Q: What does LDA give for IrMg₂Ca (Cmcm, no. 63)?
A: The computed band gap is 0.00 eV.

Task: estimate the HISS result for Pb₃GeSe₄ (R3̄m, no. 166).
Answer: computed band gap 0.23 eV

Q: What does MGGAC give for GaAl4N5 (I-4) (+1% uniaxial strain along [110])?
A: The computed band gap is 4.20 eV.

Task: estimate the HSEsol result for C₂₄H₁₈N₆ (P1̄, no. 2) (at 0.5 GPa).
Answer: computed band gap 0.47 eV

Task: estimate the optB88-vdW result for ZrHfSiO₆ (I4mm, no. 107) (on the lattice of HfZrTiO6).
Answer: computed band gap 0.39 eV

Q: What does optB88-vdW give for MgZr4N5 (I4/m)?
A: The computed band gap is 0.00 eV.

Task: estimate the PBEsol+DMFT result for NiPt₆Fe (P4/mmm, no. 123) (+1.5% biaxial strain in the (001) plane).
Answer: computed band gap 0.00 eV

In the lab, unstrained SnSe (orthorhombic GeS type, Pnma) shows a band gap of 0.9 eV.
Task: estimate the LDA result for alpha-tin selenide (Pnma, no. 62) (+1.5% uniaxial strain along [001]).
Answer: computed band gap 0.56 eV

Task: estimate the HSE06+D3(BJ) result for TaHf₃Se₈ (R3̄m, no. 166).
Answer: computed band gap 0.00 eV

Q: What does DD-RSH-CAM give for cadmium metaborate (I4/m, no. 87) (-3.6% uniaxial strain along [001])?
A: The computed band gap is 6.13 eV.

In experiments on unstrained ZnAl2Se4 (I-4), the band gap is 3.52 eV (13 K, optical energy gap).
Q: What does DD-r2SCANH give for zinc aluminum selenide (R3̄m, no. 166) (+3% biaxial strain in the (0001) plane, other dimensions held)?
A: The computed band gap is 2.18 eV.

Q: What does HSE06 give for Ga₂In₄P₅As (P3m1, no. 156) (+4.5% uniaxial strain along [1-100])?
A: The computed band gap is 0.64 eV.

Q: What does r2SCAN+D3(BJ) give for C₁₄H₁₂Cl₆Si₂ (P1̄, no. 2) (at 1 GPa) (remark: doubtful: the cell isn't fully relaxed)?
A: The computed band gap is 4.34 eV.

Experimentally, unstrained Cd2CaP2 (P-3m1) has a band gap of 1.58 eV (powder, photoluminescence).
Task: estimate the GGA-PBEsol result for Cd₂CaP₂ (P3̄m1, no. 164) (-2% biaxial strain in the (0001) plane).
Answer: computed band gap 0.87 eV

Q: What does HSE06 give for V2MoSe6 (P-6m2) (-1% uniaxial strain along [11-20])?
A: The computed band gap is 0.47 eV.

Q: What does HSE06 give for NiPt₅As (P4/mmm, no. 123)?
A: The computed band gap is 0.00 eV.

Q: What does LDA give for Co₂Y₂LaB₂O₃ (I4/mmm, no. 139)?
A: The computed band gap is 0.00 eV.

Task: estimate the r²SCAN result for BiYTl₂S₄ (Imma, no. 74).
Answer: computed band gap 0.00 eV

Q: What does GGA-PBEsol give for Ti17O47 (P2/m)?
A: The computed band gap is 0.00 eV.

Q: What does DD-RSH-CAM+SOC give for Ag2B2S2TeSe (C2)?
A: The computed band gap is 2.13 eV.

Experimentally, LaNiO3 (R-3c) has a band gap of 0 eV (a metal, no gap).
Q: What does HSE06 give for LaNiO3 (P4/mbm)?
A: The computed band gap is 0.00 eV.

Q: What does r²SCAN give for RbIrS2 (P-3m1)?
A: The computed band gap is 1.57 eV.

Q: What does HSEsol give for Cr₄W₄Ta (I4/mmm, no. 139) (+2% biaxial strain in the (001) plane)?
A: The computed band gap is 0.00 eV.

Q: What does WC give for GaFeMn₂N (P4/mmm, no. 123)?
A: The computed band gap is 0.00 eV.

Measurements on Se (grey (trigonal), P3121) at ambient pressure find a band gap of 1.8 eV.
Q: What does rSCAN give for selenium (Pm3̄m, no. 221) (at 1.5 GPa)?
A: The computed band gap is 0.00 eV.

Q: What does M06-SX give for InPd₂Zn (Fm3̄m, no. 225)?
A: The computed band gap is 0.00 eV.

Task: estimate the LDA result for C₄H₆ (C2/m, no. 12) (-0.75% biaxial strain in the (001) plane).
Answer: computed band gap 4.49 eV

Q: What does DD-RSH-CAM give for Ba2AgLiTe2F2 (P-4m2) (+6.75% shear strain between [001] and [100])?
A: The computed band gap is 3.38 eV.

When unstrained MgSe (zinc blende, F-43m) is measured, the band gap is 4.05 eV (300 K).
Q: What does WC give for zincblende magnesium selenide (+1.12% shear strain between [001] and [110])?
A: The computed band gap is 2.43 eV.

Task: estimate the HSE06@PBE result for ordered Ga₀.₂₅Al₀.₇₅P (P4̄3m, no. 215).
Answer: computed band gap 2.31 eV

Q: What does HSE06 give for Al₂AuCuTe₄ (I4̄, no. 82) (at 2 GPa)?
A: The computed band gap is 1.92 eV.

Task: estimate the HSE06 result for ZrIn₄Te₄ (P1̄, no. 2) (-1% uniaxial strain along [001]).
Answer: computed band gap 0.00 eV